crystal	symmetry	case	method	remark	result	expt.
monoclinic GaTe	C2/m, monoclinic	-	r2SCAN+D3(BJ)	-	volume per atom 30 Å^3/atom	volume 29.94 Å³/atom (diffraction)
Rb2Cu2STe	Amm2, orthorhombic	-3% [010] uniaxial strain	DD-RSH-CAM	-	calculated minimum vertical band gap 3.422 eV	-
Nb10Si7	P-31m	-	GGA-PBEsol	-	elastic stiffness c33 368.9 GPa; elastic stiffness c44 101.0 GPa; Poisson's ratio (Voigt–Reuss–Hill average) 0.256; isotropic aggregate VP 7.146 km/s; shear sound speed (polycrystalline) 4.092 km/s; θD from the mean sound velocity 540.5 K	-
BaTmFe4O7	P1, triclinic	-	PBE+U	4f levels left out	calculated band gap on the k-point mesh, which may exceed the true gap (0 if below 0.1 eV) 1.78 eV	-
C2H4N2Te2	P21/c	-	r2SCAN+D3(BJ)	-	CBM effective mass 1.05 mₑ	-
Mg2SnS4	I-42m, tetragonal	+2.4% isotropic strain within the (100) plane	GLLB-SC	-	calculated minimum vertical band gap 4.580 eV	unstrained Mg2SnS4 (orthorhombic, Pnma): band gap 2.05 eV (approximate)
InSeCl	Pmmn, orthorhombic	-	MS1	-	calculated minimum vertical band gap 1.302 eV	-
PtCuF4	Immm, orthorhombic	-	GGA-PBEsol	-	volume per atom 13 Å^3/atom	-
LuCu4	I4/m, tetragonal	-	r²SCAN	-	E_f -0.1 eV/atom	-
Al3In2As2Sb3	Cm	-	r²SCAN	-	unit cell dimension a 14.35 Å; lattice parameter b 4.353 Å; unit cell dimension c 10.62 Å; theoretical density 4.739 g/cm³; average nearest-neighbor distance 2.561 Å; angle β between the conventional lattice vectors a and c 119.2 °	-
Ru3Ni5	Cmmm, orthorhombic	-	MACE-MPA-0 (machine-learned potential)	-	volume per atom 12 Å^3/atom	-
PdS2	Pnnm, orthorhombic	+2.4% isotropic strain within the (100) plane	r²SCAN	-	unit cell dimension a 4.690 Å; lattice parameter b 5.900 Å; unit cell dimension c 3.931 Å; theoretical density 5.208 g/cm³; average nearest-neighbor distance 2.178 Å; shortest center-to-vertex distance in the S coordination polyhedron 2.023 Å	unstrained PdS2 (orthorhombic, Pbca): density 4.71 g/cm³
ScPd2Pb	Fm-3m, cubic	-	PET-MAD-S 1.6 (machine-learned potential)	-	volume per atom 18 Å^3/atom	-
VAu2	Cmcm	+3.6% biaxial strain in the (010) plane, other dimensions held	MACE-MPA-0 (machine-learned potential)	doubtful	E(ε) − E(0) 38.97 meV per atom; mean in-plane stress σ∥ (positive = tensile) 9.177 GPa	-
CrCd3	Pm-3m, cubic	-	LAK	not the ground state	volume per atom 22 Å^3/atom	-
MnTiF6	P-1, triclinic	-	r²SCAN	-	E_f -3.4 eV/atom	-
SnTe2	R-3m, rhombohedral	-	r2SCAN+D3(BJ)	-	bulk modulus B0 31 GPa	-
MgNiGa	I4mm, tetragonal	fixed MgPdGa cell	PET-OMat-S (machine-learned potential)	-	Hill-averaged shear modulus GH 24.67 GPa; Hill-averaged Young's modulus 62.68 GPa; elastic stiffness c11 67.63 GPa; elastic stiffness c12 51.94 GPa; elastic stiffness c13 27.92 GPa; elastic stiffness c33 64.26 GPa	-
PdAgZnCd	F-43m, cubic	-	HSE	-	softest optical mode frequency at q = 0 (negative if unstable) 101.7 cm⁻¹	-
Sr2Pt3LiSb4	P-4m2, tetragonal	-	r²SCAN	-	unit cell dimension a 4.648 Å; unit cell dimension c 10.92 Å; theoretical density 8.826 g/cm³; average nearest-neighbor distance 2.849 Å	-
TaNi	Pm-3m, cubic	fixed TaCu cell	optB88-vdW	-	electronic density of states near the Fermi level (within about 0.2 eV) 1.441 states/eV per atom; maximum local spin moment 0.000 μB	-
Ti3Nb2VGeSi2	Amm2, orthorhombic	-	HSE	doubtful: it includes the strain energy of another functional's geometry	E_f -0.6 eV/atom	-
TiVWCo9	R3m, rhombohedral	-2.4% isotropic strain within the (11-20) plane	r²SCAN	-	unit cell dimension a 4.937 Å; unit cell dimension c 17.79 Å; theoretical density 10.57 g/cm³; average nearest-neighbor distance 2.403 Å; shortest center-to-vertex distance in the W coordination polyhedron 2.460 Å; longest W–X distance (X = first-shell neighbor) 2.549 Å	-
NbO2	I41/amd, tetragonal	-	GGA-PBEsol	-	E_f -2.6 eV/atom	NbO2 (I41/a): formation enthalpy -796.2 kJ/mol (298 K)